First-principles data

Ni₂RhZn₃ (space group No. 123); r2SCAN; volume: 12.2 Å3/atom
MnP-type vanadium monosulfide; PBEsol; volume: 13.0 Å3/atom; vs experimental value: volume = 14.11 Å³/atom (diffraction)
SSb₄Se₄Te (space group No. 12); rev-vdW-DF2; volume: 27.5 Å3/atom
silver thiogallate (AgGaS₂) (space group No. 31); SevenNet-0 (machine-learned potential); volume: 22.7 Å3/atom; vs experimental value: AgGaS2 (I-42d): volume = 21.30 Å³/atom (diffraction)
CoCrNi₂ (space group No. 123); r2SCAN (remark: doubtful); volume: 10.9 Å3/atom
FeMoV₂ (space group No. 51); r2SCAN (remark: doubtful); volume: 13.5 Å3/atom
CuMnZr₆ (space group No. 65); PET-OMat-S (machine-learned potential); volume: 20.0 Å3/atom
Bi₂CaIn₂Sn (space group No. 26); PBEsol; volume: 29.5 Å3/atom
Hf₃O₂Zn₂Zr₃ (space group No. 8); HSE06; volume: 16.6 Å3/atom
FeB-type zirconium monosilicide; r2SCAN; volume: 17.7 Å3/atom; vs experimental value: volume = 17.41 Å³/atom (diffraction)
Na₄O₅U (space group No. 87); PBEsol; volume: 13.1 Å3/atom
F₅GaNa₂ (space group No. 12); HSE06; volume: 13.3 Å3/atom